| formula | symmetry | case | experiment | method | result |
|---|---|---|---|---|---|
| sudburyite (palladium antimonide) | - | +3% biaxial strain in the (0001) plane | unstrained PdSb (P63/mmc): volume 20.10 Å³/atom (diffraction) | DFT-LDA | atomic volume 20.6 Å³/atom |
| Pd (palladium) | - | at 2 GPa | Pd (Fm-3m) at ambient pressure: volume 14.75 Å³/atom (diffraction) | AM05 | atomic volume 14.4 Å³/atom |
| antifluorite magnesium silicide | - | +1.5% uniaxial strain along [001] | unstrained Mg2Si (Fm-3m): volume 21.34 Å³/atom (diffraction) | DFT (PBEsol) | atomic volume 21.3 Å³/atom |
| TiWCuAl | #216 | - | - | optB88-vdW | electronic density of states near the Fermi level (within about 0.2 eV) 0.882 states/eV per atom; average electron speed at the Fermi level 2.038 10⁵ m/s |
| Nb2C (diniobium carbide) | #164 | - | - | WC | electronic density of states near the Fermi level (within about 0.2 eV) 0.474 states/eV per atom; average electron speed at the Fermi level 3.051 10⁵ m/s |
| W (tungsten) | - | - | volume 15.85 Å³/atom (diffraction) | DFT (PBEsol) | atomic volume 15.7 Å³/atom |
| Cs2SnBr4Cl2 | #139 | - | - | DFT (PBEsol) | static εr 6.7 |
| anti-La2O3-type Mg3Sb2 | - | +3% biaxial strain in the (0001) plane | - | r2SCAN meta-GGA | strain energy per atom 15.10 meV/atom; average in-plane normal stress (+ tensile, − compressive) 2.931 GPa |